Task: estimate the DFT-PBEsol result for tetragonal Ag4 Cd1 Sc5 in P4/mmm, #123.
Answer: volume 20 Å^3/atom

Q: What does PET-OMAD-S (machine-learned potential) give for 36H-silicon carbide?
A: The volume is 10 Å^3/atom.
When it is measured, the volume is 10.33 Å³/atom (diffraction).